Within r²SCAN, Tb4YN3 [R-3m, no. 166] is found to have a bulk modulus K of 93 GPa.

Sc2TcAg [Fm-3m, no. 225] was studied in r²SCAN, where its bulk modulus K equals 116 GPa.

Ac2Cu2O5 [Ima2, no. 46] was studied in r2SCAN+U, where its bulk modulus K equals 142 GPa.

Within r2SCAN+rVV10, LaInSb2 [P21/m, no. 11] is found to have a bulk modulus K of 58 GPa.

Within r2SCAN+rVV10, Na3Te2I [P63/mmc, no. 194] is found to have a bulk modulus K of 19 GPa.

Sc6MoO12 [R-3, no. 148] was studied in r²SCAN, where its bulk modulus K equals 179 GPa.

Ti3AlN [Cmcm, no. 63] was studied in r²SCAN, where its bulk modulus K equals 156 GPa.

Within r²SCAN, LiAgIn2Te4 [Pc] is found to have a bulk modulus K of 32 GPa.

LuScGe2 [Pmmn, no. 59] was studied in r²SCAN, where its bulk modulus K equals 94 GPa.

Within r2SCAN+rVV10, Sn2Te3 [R-3m, no. 166] is found to have a bulk modulus K of 34 GPa.

CaCeP2 [I41/amd] was studied in r²SCAN, where its bulk modulus K equals 71 GPa.

Cr6AlSi2B6 [Cmmm, no. 65] was studied in r²SCAN, where its bulk modulus K equals 254 GPa.

Within r²SCAN, Ir2AlSb3Te2 [Pc] is found to have a bulk modulus K of 100 GPa.

Within r2SCAN+U, sodium nickel dioxide [C2/m, no. 12] is found to have a bulk modulus K of 118 GPa. When NaNiO2 (monoclinic Jahn-Teller distorted layered, C2/m) is measured, the bulk modulus is 119.6 GPa (290 K, high-pressure neutron powder diffraction).

Within r2SCAN+rVV10, Pt5Hf4GeS20 [C2/m, no. 12] is found to have a bulk modulus K of 42 GPa.

cubic BaFeO3 [Pm-3m] was studied in r2SCAN+U, where its bulk modulus K equals 149 GPa. In experiments on it, the bulk modulus is 120 GPa (powder X-ray diffraction in a diamond-anvil cell to 50 GPa).

Within r2SCAN+rVV10, AuSbTe [C2/c] is found to have a bulk modulus K of 38 GPa.

Within r²SCAN, Sc6Fe16Ga7Ge [Fm-3m, no. 225] is found to have a bulk modulus K of 115 GPa.

TlPbCuSiO4 [Pc] was studied in r2SCAN+U, where its bulk modulus K equals 24 GPa.

2H-moly disulfide [P63/mmc, no. 194] was studied in r2SCAN+rVV10, where its bulk modulus K equals 55 GPa. In the lab, it shows a bulk modulus of 53.4 GPa (powder, energy-dispersive synchrotron XRD in a diamond anvil cell).

Li5Sc2Ti6C3 [R-3m, no. 166] was studied in GGA-PBEsol, where its bulk modulus K equals 50 GPa.

Within r²SCAN, CsIO3 [R3m] is found to have a bulk modulus K of 23 GPa.

CaRuO3 [Pnma] was studied in r²SCAN, where its bulk modulus K equals 194 GPa.

Within r²SCAN, MnCoAs [F-43m, no. 216] is found to have a bulk modulus K of 123 GPa.